Simulation summary

- Mo4S7Se [R3m, No. 160]: r²SCAN (remark: doubtful: it includes the strain energy of another functional's geometry) heat of formation -0.72 eV atom⁻¹
- CdI2-type hafnium disulfide, +1.12% shear strain between [1-100] and [0001]: PBE+D3(BJ) softest optical mode frequency at q = 0 (negative if unstable) 151.3 1/cm, mean clamped-ion dielectric constant 9.035, orientationally averaged refractive index in the long-wavelength limit 3.006 [measured: unstrained HfS2 (P-3m1): electronic permittivity = 6.3 (in the basal plane, FTIR micro-reflectance), refractive index = 2.49]
- NbMoRuCo [Pmmm], -1.2% biaxial strain in the (001) plane: GGA-PBE volume 14.3 Å3/atom
- In2NAs [P3m1], +0.75% biaxial strain in the (0001) plane: PET-OMat-S (machine-learned potential) volume 22.5 Å3/atom
- Cd2SSe [P-4m2, No. 115]: PBEsol+D3 (remark: without LO-TO splitting) top zone-centre optical mode 271 1/cm
- greenockite (cadmium sulfide), +2% uniaxial strain along [11-20]: PBE+D3(BJ) volume 25.3 Å3/atom [measured: unstrained CdS (P63mc): volume = 25.12 Å³/atom (diffraction)]
- CoIrGe [P63/mmc, No. 194]: revPBE DOS within ~0.2 eV of E_F 0.688 states/eV per atom
- CsBrF [I4/mmm, No. 139], +0.75% biaxial strain in the (001) plane: HSE06@PBE computed energy gap 3.87 eV
- Li4Ag3NaS4 [P-43m, No. 215], +2% biaxial strain in the (001) plane, other dimensions held: HSEsol computed energy gap 1.92 eV
- BGaAlP3 [Imm2]: PET-MAD-S 1.6 (machine-learned potential) compression modulus 101 GPa
- TiGeSi2O8 [P3m1, No. 156], at 10 GPa: LDA computed minimum direct band gap 4.809 eV
- Zn2SSe [P3m1, No. 156]: BLYP volume 23.5 Å3/atom
- Bi2Te3 [R-3m], +2% biaxial strain in the (0001) plane: GFN1-xTB (tight binding) volume 30.5 Å3/atom [measured: unstrained Bi2Te3 (R-3m): volume = 33.95 Å³/atom (diffraction)]
- TiNiLa2O6 [P4/mmm, No. 123]: GGA-PBEsol DOS within ~0.2 eV of E_F 0.188 states/eV per atom, electron spin polarization in an energy window around E_F 5.98 %
- rock-salt YSe [Fm-3m]: GGA-PBE (remark: without LO-TO splitting) top zone-centre optical mode 200 1/cm
- Pb3GeSn2 [P3m1, No. 156]: GGA-PBEsol computed energy gap 0.00 eV
- PbSrH4 [P4/nmm, No. 129]: rev-vdW-DF2 heat of formation -0.16 eV atom⁻¹
- Mg2Pb2Li2O5 [P-3m1, No. 164], on the lattice of Li2Ba2Mg2O5: GGA-PBE computed minimum direct band gap 1.040 eV
- MoW [Pmmm, No. 47]: GGA-PBEsol DOS within ~0.2 eV of E_F 0.528 states/eV per atom
- AlInP2 [P3m1, No. 156], -2% biaxial strain in the (11-20) plane: GGA-PBEsol softest optical mode frequency at q = 0 (negative if unstable) 66.39 1/cm, mean clamped-ion dielectric constant 9.311, orientationally averaged refractive index in the long-wavelength limit 3.051 [measured: AlInP2 (alloy, F-43m): refractive index = 2.9251 (film, at 1735.21 nm, spectroscopic ellipsometry at 1.735 µm)]
- B2 IrAl [Pm-3m], at 1.5 GPa: r²SCAN volume 13.3 Å3/atom
- Y166 (YMn6Sn6) [P6/mmm, No. 191], +1.2% uniaxial strain along [0001]: SevenNet-l3i5 (machine-learned potential) volume 18.0 Å3/atom
- RbCaBr2I [Pmma], +1.2% uniaxial strain along [001]: GGA-PBE ΔE vs. the undeformed cell 0.322 meV atom⁻¹, uniaxial stress (+ tensile, − compressive) 0.231 GPa
- CoNiGeSi [P21], -1.2% uniaxial strain along [100]: GGA-PBE volume 11.9 Å3/atom